{"formula": "HgAlSeBr", "sg": "Cm, monoclinic", "xc": "MACE-MPA-0 (machine-learned potential)", "remark": "doubtful", "mean atomic volume [Å³/atom]": 34.8}
{"formula": "Al2PAs", "sg": "Pmc21, orthorhombic", "case": "+1.5% uniaxial strain along [100]", "xc": "GFN1-xTB (tight binding)", "mean atomic volume [Å³/atom]": 21.6}
{"formula": "Cu3Au-type Pt3In", "case": "+1.5% uniaxial strain along [111]", "xc": "hybrid DFT (HSE06)", "mean atomic volume [Å³/atom]": 16.2, "observed": "unstrained Pt3In (Pm-3m): volume = 15.86 Å³/atom (diffraction)"}
{"formula": "Hg2ZnSe3", "sg": "P3m1", "xc": "HSEsol", "mean atomic volume [Å³/atom]": 26.2}
{"formula": "Ti3Cu", "sg": "Pm-3n, cubic", "xc": "DFT (LDA)", "mean atomic volume [Å³/atom]": 14.4, "observed": "Ti3Cu (P4/mmm): volume = 15.53 Å³/atom (diffraction)"}
{"formula": "WRh2Cu", "sg": "I4/mmm, tetragonal", "xc": "DFT (LDA)", "mean atomic volume [Å³/atom]": 13.2}
{"formula": "Na4TlI5", "sg": "Immm, orthorhombic", "xc": "DFT (r2SCAN)", "mean atomic volume [Å³/atom]": 36.1}
{"formula": "CdZnI3Br", "sg": "P1, triclinic", "xc": "r2SCAN+D3(BJ)", "mean atomic volume [Å³/atom]": 38.9}